{"compound": "intermetallic Nb5Ag", "space_group": "Cmmm, No. 65", "system": "+1.5% strain applied along the [100] axis", "method": "HSEsol", "theoretical energy band gap [eV]": 0.0}
{"compound": "Ca2AuP (calcium gold phosphide)", "space_group": "Fm-3m, No. 225", "method": "vdW-DF3-opt2", "lowest optical phonon frequency at Γ (imaginary shown as negative) [cm-1]": 89.03}
{"compound": "Na2HgSe2 (sodium mercury selenide)", "space_group": "I4/mmm, No. 139", "method": "N12", "static relative permittivity": 8}
{"compound": "Zn6S2TeSe3", "space_group": "P1, No. 1", "system": "-0.75% strain applied along the [001] axis", "method": "r2SCAN meta-GGA", "atomic volume [Å³/atom]": 22}
{"compound": "RbLi2SbBr6", "space_group": "R-3, No. 148", "system": "biaxially strained by -1.6% in the (0001) plane", "method": "DFT (PBEsol)", "theoretical energy band gap [eV]": 2.9}
{"compound": "CdPtSn2O6 (cadmium platinum tin oxide)", "space_group": "Cmmm, No. 65", "system": "-1.5% strain applied along the [001] axis", "method": "r2SCAN meta-GGA", "longest O–X distance (X = first-shell neighbor) [angstrom]": 2.342, "strain averaged over the two transverse directions [%]": 0.368}
{"compound": "Ti6Si2As", "space_group": "P-62m, No. 189", "method": "DFT (PBEsol)", "atomic volume [Å³/atom]": 15}
{"compound": "Ga2S2Te", "space_group": "Cc, No. 9", "method": "PET-MAD-S 1.6 (machine-learned potential)", "remark": "without LO-TO splitting", "top zone-centre optical mode [cm-1]": 382}
{"compound": "beta-Ge3N4", "system": "at p = 10 GPa", "lab value": "Ge3N4 (Fd-3m) at ambient pressure: refractive index = 2.4 (Brillouin scattering combined with laser ultrasonics)", "method": "r2SCAN meta-GGA", "lowest optical phonon frequency at Γ (imaginary shown as negative) [cm-1]": 111.2, "mean electronic dielectric constant ε_∞": 4.624, "orientationally averaged refractive index in the long-wavelength limit": 2.150, "signed birefringence (n_ε − n_ω)": 0.033}
{"compound": "GaAl6BN8", "space_group": "P-4m2, No. 115", "system": "biaxially strained by -1% in the (001) plane", "method": "r2SCAN meta-GGA", "lattice strain Δd/d_0 of the (001) planes [%]": 0.999}
{"compound": "intermetallic BaCuBi", "space_group": "P-6m2, No. 187", "method": "PET-OMAD-S (machine-learned potential)", "remark": "without LO-TO splitting", "top zone-centre optical mode [cm-1]": 157}
{"compound": "Cr2Ta2C3 (chromium tantalum carbide)", "space_group": "C2/m, No. 12", "method": "SevenNet-l3i5 (machine-learned potential)", "formation energy [eV per atom]": -0.3}
{"compound": "Cd4STe3", "space_group": "Amm2", "method": "B1WC", "theoretical energy band gap [eV]": 1.1}
{"compound": "MgHgZn2Se4 (magnesium mercury zinc selenide)", "space_group": "P-4m2, No. 115", "system": "biaxially strained by -3% in the (001) plane", "method": "WC", "atomic volume [Å³/atom]": 24}
{"compound": "In2Al2N3Sb", "space_group": "C2", "method": "DFT (PBEsol)", "formation energy [eV per atom]": -0.3}
{"compound": "Al5P3As2", "space_group": "R3m", "system": "-2.4% biaxial strain in the (0001) plane", "method": "PET-OMat-S (machine-learned potential)", "atomic volume [Å³/atom]": 21}